LiAs3O4Cl2 (Pc) by DFT-HSE06 => calculated band gap 3.79 eV
NaSrBr$_3$ (#186) by DFT-PBEsol => largest harvesting figure e31,f²/ε 0.3 GPa
NbMoB$_4$ (#191) by r2SCAN, from the optical spectrum => plasma energy of the free electrons 7.06 eV
CrB-type ZrAl (#63) by DFT-r2SCAN => phonon-limited resistivity at 300 K 29.8 μΩ cm; vs observed: resistivity 105 μΩ cm (293 K)
Cs$_2$LiScCl$_6$ (#164) by r2SCAN+rVV10 => volume 27.4 Å³/atom; vs observed: Cs2LiScCl6 (R-3m): volume 27.66 Å³/atom (diffraction)
CuCrF6 (P-1) by DFT-HSE06 => density 3.71 g/cm³
Zr$_5$CuPb$_3$ (#193) by DFT-r2SCAN => density 9.64 g/cm³, energy above competing phases -44 meV/atom, cohesive energy 4.93 eV/atom, states at Fermi level 0.68 per eV per atom
KPt(CN)3 (C2) by DFT-r2SCAN => calculated band gap 3.65 eV
BiSbS$_3$ (#11) by an optimally tuned hybrid (PBE-based) => tuned share of exact exchange at short range 19.4 %, spread of the Wannier function that it's tuned on 3.25 Å²
K2PbCl6 (P-3) by r2SCAN+rVV10 => volume 27.6 Å³/atom
V2O5 (Cc) by DFT-r2SCAN => static permittivity 24.9; vs observed: V2O5 (Pmmn): static permittivity 13.8
La$_2$Th (#166) by isotropic Eliashberg theory in PBEsol => superconducting temperature by isotropic Eliashberg theory 4.2 K
K$_2$HgO$_2$ (#139) by a calculation of effective masses (r2SCAN on HSE06's structure, without spin-orbit coupling) (remark: or more) => hole mass in the heaviest direction 50 mₑ
Cs4BaI6 (Immm) by r2SCAN+rVV10 => static permittivity 7.0
NaCuTa$_2$N$_4$ (#164) by DFT-r2SCAN => volume 12.1 Å³/atom
NaAlSi2S6 (Cc) by DFT-r2SCAN => volume 23.5 Å³/atom
CdI2 (Pmma) by optB86b-vdW => energy of formation -0.54 eV/atom; vs observed: CdI2 (hexagonal): formation enthalpy -203.3 kJ/mol (298 K)
Na$_2$SiO$_3$ (#36) by DFT-HSE06 => net moment 0.00 μB/atom
NaOH (P4/nmm) by r2SCAN+rVV10 => net moment 0.00 μB/atom
BaAu2 (P6/mmm) by r2SCAN+rVV10 => energy of formation -0.77 eV/atom
Sb$_2$BrClF$_4$ (#6) by DFT-HSE06 => calculated band gap 5.01 eV
LuBiMoO$_6$ (#29) by r2SCAN, for one domain at 0 K => size of the longitudinal piezoelectric coefficient d along c 9.4 pC/N
InSn$_2$F$_5$ (#2), gap: G0W0, wavelength: 589, thickness: 500 by an independent-particle absorption spectrum (r2SCAN, shifted to G0W0's gap) => calculated height of the onset of absorption above the band gap 0.28 eV, refractive index at 589 nm 1.82, birefringence at 589 nm 0.101
BaPt$_2$Ge$_2$ (#129) by DFT-r2SCAN => energy of formation -0.81 eV/atom
Pd$_2$SbPo (#187) by DFT-r2SCAN => energy of formation -0.34 eV/atom
RhO(OH) (#31) by optB86b-vdW => calculated band gap 1.01 eV
LuPaPt$_4$ (#107) by DFT-r2SCAN => energy of formation -1.22 eV/atom
Ag4SeS (Amm2) by DFT-r2SCAN => electronic permittivity by r2SCAN 7.68
Sr6N3HI2 (P-3m1) by r2SCAN+rVV10 => calculated least direct gap 2.23 eV
K$_3$BiO$_4$ (#31) by r2SCAN+rVV10 => volume 22.2 Å³/atom; vs observed: K3BiO4 (P-1): volume 18.71 Å³/atom (diffraction)
CsRbI3 (Cm) by r2SCAN+rVV10, for the best-conducting or the mean polarisation => photon energy at which transitions between bands give an ε2 of 1 for the best-conducting or the mean polarisation 5.11 eV, energy of the lowest plasmon for the best-conducting or the mean polarisation 2.96 eV
Pb$_2$Si$_5$N$_8$ (#31) by r2SCAN, averaged at 300 K => mean hole mass 2.54 mₑ